First-principles data

Sr2Bi2O7 (Imma), -0.8% uniaxial strain along [001] / r²SCAN+D3(BJ)+SOC / energy relative to the unstrained cell 0.499 meV/atom / uniaxial stress, positive in tension -1.339 GPa
In4Al2NP5 (Pm) / GFN1-xTB (tight binding) / lowest optical phonon at the zone centre (negative if imaginary) 39.86 cm⁻¹
ThNBr (P4/nmm, no. 129), (001) biaxial strain, ε = -1% / r2SCAN meta-GGA / lowest optical phonon at the zone centre (negative if imaginary) 71.29 cm⁻¹
W3Ge4 (tungsten germanide) (I4/mmm, no. 139) / r2SCAN meta-GGA / bulk modulus 207 GPa
La2SSeH2 (P-3m1), on the lattice of Y2SSeH2 / HSE06 hybrid DFT / calculated smallest direct gap 3.096 eV
HfTi3Ge2 (hafnium titanium germanide) (Fmm2, no. 42) / r2SCAN meta-GGA / mean distance from Ti to its 15 nearest neighbours 3.073 Å
rock-salt ScAs (Fm-3m, no. 225) / DFT (PBEsol) / Poisson's ratio (Hill average) 0.246 / longitudinal speed of sound in a polycrystal 5.798 km/s / transverse speed of sound in a polycrystal 3.367 km/s / elastic Debye temperature 410.6 K
tetragonal YC2, (001) biaxial strain, ε = -1% / HISS / density of states within about 0.2 eV of the Fermi level 0.213 states/eV per atom / mean Fermi velocity 10.91 10⁵ m/s / energy relative to the unstrained cell 2.434 meV/atom / mean in-plane stress, positive in tension -2.850 GPa
Al2Ga2Te5Se (P1, no. 1) / r2SCAN meta-GGA (remark: doubtful) / electron effective mass 0.49 m_e
Ga2AsSb (P-4m2, no. 115), (001)-plane biaxial strain: +2.25%, cell clamped out of plane / B1WC / calculated band gap 0.41 eV [experiment: unstrained GaAs0.5Sb0.5 (alloy, F-43m): band gap = 0.81 eV]
intermetallic HfTaAu (P4/nmm, no. 129) / MACE-MPA-0 (machine-learned potential) / shear modulus (Hill average) 60.03 GPa / Young's modulus (Hill average) 161.1 GPa / elastic constant C11 205.6 GPa / elastic constant C12 145.1 GPa / elastic constant C13 144.5 GPa / elastic constant C33 256.3 GPa
Zn2Cd2SeS3 (C2, no. 5), using the Mg2Zn2SeS3 cell parameters / DFT (PBEsol) / static dielectric constant 9.4
montroydite (HgO) (Pnma, no. 62), under +1.12% shear between [100] and [001] / HSE06+D3 / lowest optical phonon at the zone centre (negative if imaginary) 36.66 cm⁻¹
Cs2CaMgP2 (cesium calcium magnesium phosphide) (P-4m2, no. 115) / r2SCAN meta-GGA / volume 31.9 Å³/atom
intermetallic Mg2LuAg (F-43m, no. 216) / PET-OMAD-S (machine-learned potential) / longitudinal speed of sound in a polycrystal 3.511 km/s / transverse speed of sound in a polycrystal 1.736 km/s / elastic Debye temperature 210.3 K
Al3GaPAs3 (Pm, no. 6) / r2SCAN meta-GGA (remark: without LO-TO splitting) / highest zone-center phonon 417 cm-1
KAu2P2 (potassium gold phosphide) (I4/mmm, no. 139) / DFT (PBEsol) / volume 19.2 Å³/atom
Zr2N2Te (P63/mmc, no. 194), at a pressure of 10 GPa / HSE06 hybrid DFT / calculated band gap 0.00 eV
Mo2TaCN2 (Cm, no. 8) / DFT (PBEsol) / bulk modulus 369 GPa
Nb2TiCN2 (P3m1, no. 156) / r²SCAN+rVV10 / magnetic moment 0.12 μB/atom
InP (indium phosphide) (P63/mmc, no. 194) / DFT (PBEsol) / density of states within about 0.4 eV of the Fermi level 0.362 states/eV per atom / highest zone-centre vibration of the computed cell 252.7 cm⁻¹
2H-AlCuO2 / HSE06 hybrid DFT / volume 10.0 Å³/atom [experiment: volume = 9.99 Å³/atom (diffraction)]
RbCsHg2As2 (P-3m1) / optB88-vdW (remark: doubtful: it includes the strain energy of another functional's geometry) / formation energy -0.38 eV/atom
intermetallic IrNiCu (I4mm, no. 107), at a pressure of 5 GPa / r2SCAN meta-GGA / volume 12.0 Å³/atom
Ir4Ga3Ge (P4/mmm) / PET-OMat-S (machine-learned potential) / bulk modulus 206 GPa
BaCaMg4Sb2Bi2 (Cm) / DFT (PBEsol) (remark: doubtful) / electron effective mass 0.31 m_e
scheelite-type WCaO4, under +1.5% shear between [001] and [110] / HSE06 hybrid DFT / calculated band gap 5.71 eV
PdCu2 (Fd-3m) / HSE06 hybrid DFT / calculated band gap 0.00 eV
Zr3WSi3Ge (Pm, no. 6), using the WTi3Si3Ge cell parameters / DFT (PBEsol) / mean distance to the nearest neighbour 2.585 Å / mean distance from the Zr site to its 12 nearest neighbours 2.781 Å
Hg4Mg2Se3S3 (P1, no. 1) / PET-OMAD-S (machine-learned potential) / transverse speed of sound in a polycrystal 1.491 km/s / elastic Debye temperature 169.2 K
BiSc2SbO8 (Immm, no. 71) / HSE06 hybrid DFT / calculated smallest direct gap 2.273 eV / hole mass (harmonic mean over directions) 1.628 m_e
intermetallic Ti2RuRh (Fm-3m, no. 225) / DFT-LDA / volume 14.0 Å³/atom